DFT results

compound, space group, system, functional, remark, result, experiment
hexagonal LuMn2NiGa2, P-62m, -, DFT (PBE), -, magnetic moment per atom 0.92 Bohr magnetons per atom, -
orthorhombic Sr2ZrTiO6, Pmm2, -, DFT (PBEsol), -, volume per atom 13.1 A^3/atom, -
rhombohedral Mg6ZnO7, R-3m, "biaxial ε∥ = -1.2%, (0001) plane", DFT (PBE), -, out-of-plane strain ε⊥ for the (0001) orientation 0.479 %, -
trigonal ordered Si1.5Ge0.5C, P3m1, -, PET-OMAD-S (machine-learned potential), -, formation energy 0.05 eV atom⁻¹, -
triclinic NaLi3Fe4O8, P-1, -, PBE+U, -, volume per atom 9.8 A^3/atom, -
ScSe, Fm-3m, on the lattice of ScS, r2SCAN meta-GGA, -, D(E) averaged from about 0.2 eV below to about 0.2 eV above EF 0.485 states/eV per atom; Fermi velocity averaged over the Fermi surface 7.813 10⁵ m/s, -
sphalerite-type CdTe, -, "biaxial ε∥ = -0.75%, (001) plane", r2SCAN meta-GGA, -, D_calc 5.680 g/cm³; average nearest-neighbor distance ⟨dNN⟩ 2.835 angstrom; shortest Te–X distance (X in the first shell) 2.835 angstrom; maximum distance from Te to its first-shell neighbors 2.835 angstrom; out-of-plane strain ε⊥ for the (001) orientation 0.998 %, "unstrained CdTe (cubic, F-43m): density = 5.87 g/cm³ (300 K)"
tetragonal Ti7Ag3Al4, P4mm, -, MACE-MPA-0 (machine-learned potential), -, volume per atom 16.6 A^3/atom, -
Nb2VCN2, P-3m1, -, DFT (PBE), -, D_calc 7.414 g/cm³; average nearest-neighbor distance ⟨dNN⟩ 2.152 angstrom; a 3.085 angstrom; lattice parameter c 7.519 angstrom; mean bond length between the Nb site and its 6 nearest neighbours 2.211 angstrom, -
orthorhombic SnO, Pmn2_1, [001] axis strained uniaxially by +0.5%, PBE+D3(BJ), without LO-TO splitting, highest Γ-point phonon frequency 465 cm^-1, -
rhombohedral MnPtF6, R-3, -, PET-OMat-S (machine-learned potential), not the ground state, volume per atom 14.4 A^3/atom, volume = 13.30 Å³/atom (diffraction)
monoclinic BiSbSeTe2, C2/m, "biaxial ε∥ = -1.5%, (100) plane", PBE+D3, -, elastic strain energy 3.493 meV per atom; direction-averaged in-plane stress σip (positive for tension) -1.181 GPa, -
cubic IrTe2, Pa-3, "uniaxial [111] strain of +3%, laterally clamped", DFT (PBE), -, "D(E) averaged from about 0.4 eV below to about 0.4 eV above EF 0.681 states/eV per atom; elastic strain energy 10.64 meV per atom; σ (uniaxial, tension positive) 4.730 GPa", -
hexagonal WReTe4, P-6m2, 0.5 GPa, DFT-LDA, -, D(E) averaged from about 0.2 eV below to about 0.2 eV above EF 0.624 states/eV per atom; maximum site-projected spin moment 0.000 Bohr magnetons, -
Sn4STe7, P3m1, -, rev-vdW-DF2, -, D(E) averaged from about 0.4 eV below to about 0.4 eV above EF 0.583 states/eV per atom, -
orthorhombic TiSnSe4, Imma, -, PET-MAD-S 1.6 (machine-learned potential), -, volume per atom 24.9 A^3/atom, -